Simulation summary

According to DFT (PBEsol), indium aluminum telluride (InAlTe3) (#148) has a volume of 29.0 Å³/atom.
At the DFT (PBEsol) level, GaInNSb (#156) (at 1.5 GPa) shows a volume of 21.0 Å³/atom.
Experiment gives unstrained CuInTe2 (I-42d) a volume of 29.33 Å³/atom (diffraction). At the DFT (PBEsol) level, copper indium telluride (CuInTe2) (#160) ((0001)-plane biaxial strain: -0.8%) shows a volume of 29.0 Å³/atom.
At the DFT-LDA level, cobalt copper antimonide (CoCuSb6) (#31) (uniaxially strained by +4.5% along [010]) shows a volume of 23.0 Å³/atom.
At the SevenNet-l3i5 (machine-learned potential) level, Ti12BCSi4 (#189) ((0001)-plane biaxial strain: -0.8%) shows a volume of 14.4 Å³/atom.
According to SevenNet-0 (machine-learned potential), tantalum vanadium nitride (TaVN2) (#174) (uniaxially strained by -1.5% along [1-100]) has a volume of 10.6 Å³/atom.
At the DFT (PBE) level, magnesium scandium gallium oxide (MgScGaO4) (#160) (uniaxially strained by +4.5% along [0001]) shows a volume of 11.8 Å³/atom.
At the r2SCAN meta-GGA level, copper zinc indium selenide (CuZn2InSe4) (#121) (at 2 GPa) shows a volume of 22.9 Å³/atom.
Experiment gives CuSe (P63/mmc) a volume of 19.31 Å³/atom (diffraction). According to DFT (PBE), copper selenide (CuSe) (#225) has a volume of 17.1 Å³/atom.
At the DFT (PBEsol) level, titanium tantalum nitride (Ti4TaN5) (#71) shows a volume of 9.6 Å³/atom.
According to DFT (PBE), aluminum indium oxide (AlInO3) (#167) ((0001)-plane biaxial strain: +2%) has a volume of 10.6 Å³/atom.
At the DFT (PBE) level, Ag3LiCl2Br2 (#99) (uniaxially strained by -2% along [100]) shows a volume of 22.9 Å³/atom.